Computed values

Experimentally, SiP2 (Pa-3) has a volume of 15.36 Å³/atom (diffraction). We ran LAK on pyrite-type SiP2 (Pa-3) and found that its V/N is 15.8 Å³ per atom. Experiment gives NaBO2 (R-3c) a volume of 11.08 Å³/atom (diffraction). When NaBO$_2$ (R$\bar{3}$c) is calculated with revPBE, the V/N is 12.1 Å³ per atom. In the lab, Tm2S3 (Ia-3) shows a volume of 24.35 Å³/atom (diffraction). We ran SCAN on Tm2S3 (Ia-3) and found that its V/N is 24.1 Å³ per atom. Measurements on KNb3O8 (Cmcm) find a volume of 14.91 Å³/atom (diffraction). We ran r2SCAN+D3 on KNb$_3$O$_8$ (Cmcm) and found that its V/N is 14.9 Å³ per atom. In experiments on NaBaP3O9 (P212121), the volume is 14.02 Å³/atom (diffraction). We ran HSEsol on NaBaP$_3$O$_9$ (P2$_1$2$_1$2$_1$) and found that its V/N is 13.9 Å³ per atom. In the lab, In2O3 (Ia-3) shows a volume of 12.94 Å³/atom (diffraction). When bixbyite In$_2$O$_3$ is calculated with MS2, the V/N is 13.1 Å³ per atom. In the lab, Fe3Pt (Pm-3m) shows a volume of 12.97 Å³/atom (diffraction). We ran PBEsol on L12 Fe$_3$Pt and found that its V/N is 12.0 Å³ per atom. Experimentally, K2WO4 (C2/m) has a volume of 18.36 Å³/atom (diffraction). When K$_2$WO$_4$ (C2/m) is calculated with PBEsol, the V/N is 18.1 Å³ per atom. When Cr$_2$GaC (P6$_3$/mmc) is calculated with revPBE+D3, the V/N is 10.7 Å³ per atom. When HoMnO3 (P63cm) is measured, the volume is 12.43 Å³/atom (diffraction). When hexagonal HoMnO$_3$ (P6$_3$cm) is calculated with SCAN, the V/N is 12.1 Å³ per atom. In the lab, CsLu7Se11 (Cmce) shows a volume of 28.19 Å³/atom (293 K, diffraction). When CsLu$_7$Se$_{11}$ (Cmce) is calculated with r2SCAN+D3, the V/N is 27.9 Å³ per atom. In the lab, OsO4 (C2) shows a volume of 16.43 Å³/atom (diffraction). We ran PET-OMATPES (a learned potential that was trained on r2SCAN), at its own relaxed structure and not DFT's on OsO$_4$ (C2/c) and found that its V/N is 16.0 Å³ per atom. In the lab, Ni3P (I-4) shows a volume of 10.98 Å³/atom (diffraction). We ran revTPSS on Ni$_3$P (I$\bar{4}$) and found that its V/N is 10.5 Å³ per atom. When V2C (Pbcn) is measured, the volume is 10.99 Å³/atom (diffraction). We ran MS2 on V2C (Pbcn) and found that its V/N is 10.7 Å³ per atom. In the lab, RbCu2VS4 (Ama2) shows a volume of 22.71 Å³/atom (293 K, diffraction). We ran rev-vdW-DF2 on RbCu2VS4 (Ama2) and found that its V/N is 22.4 Å³ per atom. Experimentally, Ni2ZrSn (Fm-3m) has a volume of 15.38 Å³/atom (diffraction). When L21 Ni$_2$ZrSn is calculated with BEEF-vdW, the V/N is 15.9 Å³ per atom. When K2Zn(CN)4 (Fd-3m) is measured, the volume is 22.41 Å³/atom (diffraction). We ran MS2 on K2Zn(CN)4 (Fd-3m) and found that its V/N is 22.4 Å³ per atom. In the lab, CsDyCdSe3 (Cmcm) shows a volume of 31.00 Å³/atom (153 K, diffraction). We ran r2SCANh on CsDyCdSe$_3$ (Cmcm) and found that its V/N is 31.9 Å³ per atom. In experiments on Ag8SnSe6 (Pmn21), the volume is 22.80 Å³/atom (diffraction). When beta-Ag$_8$SnSe$_6$ is calculated with vdW-DF2 (remark: it relaxed far from the starting structure), the V/N is 27.1 Å³ per atom. When BaEr2CuO5 (Pnma) is measured, the volume is 13.53 Å³/atom (diffraction). When green phase BaEr$_2$CuO$_5$ is calculated with PBE0, the V/N is 13.3 Å³ per atom. Measurements on VN (Fm-3m) find a volume of 8.77 Å³/atom (diffraction). When rocksalt VN (Fm$\bar{3}$m) is calculated with r2SCAN-L, the V/N is 8.9 Å³ per atom. Experimentally, C (Fd-3m) has a volume of 5.67 Å³/atom (293 K, diffraction). We ran vdW-DF3-opt2 on C (Fd$\bar{3}$m) and found that its V/N is 5.7 Å³ per atom. As measured, K2SiO3 (P21/c) has a volume of 16.80 Å³/atom (diffraction). When K$_2$SiO$_3$ (P2$_1$/c) is calculated with vdW-DF-cx, the V/N is 16.7 Å³ per atom. In experiments on LuFe2O4 (R-3m), the volume is 12.34 Å³/atom (diffraction). When LuFe$_2$O$_4$ (R$\bar{3}$m) is calculated with AM05, the V/N is 11.8 Å³ per atom. Measurements on Cr3Ga (Pm-3n) find a volume of 12.58 Å³/atom (diffraction). When A15 Cr3Ga (Pm-3n) is calculated with optB86b-vdW, the V/N is 11.8 Å³ per atom. When CrB2 (P6/mmm) is measured, the volume is 7.82 Å³/atom (diffraction). We ran BLYP on AlB2-type CrB$_2$ and found that its V/N is 8.0 Å³ per atom. Measurements on HgIn2Te4 (I-4) find a volume of 33.81 Å³/atom (diffraction). We ran optB88-vdW on defect stannite HgIn$_2$Te$_4$ and found that its V/N is 36.0 Å³ per atom. In the lab, Co (P63/mmc) shows a volume of 11.07 Å³/atom (diffraction). We ran vdW-DF3-opt2 on hcp Co (P6$_3$/mmc) and found that its V/N is 10.6 Å³ per atom. When CuP2 (P21/c) is measured, the volume is 16.14 Å³/atom (diffraction). When CuP$_2$ (P2$_1$/c) is calculated with revPBE+D3, the V/N is 15.1 Å³ per atom. Experimentally, Ni2TiGa (Fm-3m) has a volume of 12.71 Å³/atom (diffraction). We ran HSE06 on L21 Ni$_2$TiGa and found that its V/N is 12.4 Å³ per atom. When KH (Fm-3m) is measured, the volume is 23.15 Å³/atom (diffraction). When rocksalt KH is calculated with rVV10, the V/N is 21.8 Å³ per atom. Experiment gives CsGeB3O7 (Pna21) a volume of 13.69 Å³/atom (293 K, diffraction). When CsGeB$_3$O$_7$ (Pna2$_1$) is calculated with vdW-DF-cx, the V/N is 13.7 Å³ per atom.